How well do first-principles methods describe chalcopyrite CuGaS2 (I-42d)?

Highest zone-center phonon (calculated without LO-TO splitting): calculated: DFT-PBE 339 cm⁻¹; DFT-r2SCAN 361 cm⁻¹; revPBE 330 cm⁻¹; PET-OMat-S (machine-learned potential) 342.4 cm⁻¹; DFT (LDA) 369.3 cm⁻¹; LAK 351 cm⁻¹; PBE0 367 cm⁻¹; DFT-HSE06 364.1 cm⁻¹; OFR2 358 cm⁻¹; rVV10 334 cm⁻¹; DFT-PBEsol 356.4 cm⁻¹; vdW-DF3-opt2 347 cm⁻¹; optB86b-vdW 348 cm⁻¹; PBEsol, harmonic, on the crystal relaxed again in that 357 cm⁻¹ | experiment: 372 cm⁻¹ (chalcopyrite, Raman spectroscopy)
Density: calculated: DFT-HSE06 4.324 g/cm³; DFT-PBE 4.27 g/cm³; DFT-PBEsol 4.48 g/cm³; HSEsol 4.47 g/cm³; HSE06+D3 4.5 g/cm³; r²SCAN+rVV10 4.46 g/cm³; r²SCANh 4.41 g/cm³; DFT-r2SCAN 4.41 g/cm³; B3LYP 4.13 g/cm³; r²SCAN0 4.4 g/cm³ | experiment: 4.35 g/cm³ (gallite, calculated from X-ray cell); 4.45 g/cm³ (single crystal)
Bulk modulus: calculated: vdW-DF3-opt2, under hydrostatic pressure 81.3 GPa; r²SCAN+D3 89.6 GPa; revPBE+D3, under hydrostatic pressure 87.2 GPa; DFT-PBE 75.4 GPa; MS2 84.4 GPa; DFT-PBEsol 87.42 GPa; r²SCAN, under hydrostatic pressure 85.9 GPa; HSE06+D3 89.6 GPa; DFT-r2SCAN 86 GPa; PBE0 80.4 GPa; RPBE, under hydrostatic pressure 66.3 GPa; BEEF-vdW 68.7 GPa; DFT-HSE06 79 GPa; DFT (LDA) 96.3 GPa | experiment: 96 GPa (gallite, isothermal, static compression); 97 GPa (chalcopyrite)
Melting point: calculated: DFT-PBEsol 1324 K | experiment: 1550 K
Electron mass: calculated: MN12-SX 0.203 m_e; BLYP 0.123 m_e; r²SCAN, without spin-orbit coupling, over all directions 0.19 m_e; GLLB-SC 0.182 m_e; DFT-HSE06 0.196 m_e; PBE+D3(BJ) 0.121 m_e; PBEsol+D3 0.124 m_e; r²SCAN, without spin-orbit coupling 0.19 m_e; DFT (LDA) 0.122 m_e; TASK 0.236 m_e; DFT-r2SCAN 0.172 m_e; DFT-PBE 0.11 m_e; rSCAN 0.156 m_e; DFT-PBEsol 0.125 m_e | experiment: 0.13 m_e (phase-shift-difference)
Lattice constant a: calculated: MS2 5.323 Å; DFT-PBEsol 5.283 Å; PBE0 5.358 Å; AM05 5.292 Å; optB86b-vdW 5.337 Å; vdW-DF3-opt2 5.336 Å; BLYP 5.484 Å; vdW-DF-cx 5.31 Å; DFT-HSE06 5.365 Å; DFT-r2SCAN 5.32 Å; DFT (LDA) 5.224 Å; optB88-vdW 5.373 Å; revPBE 5.417 Å; DFT-PBE 5.373 Å | experiment: 5.347 Å (diffraction)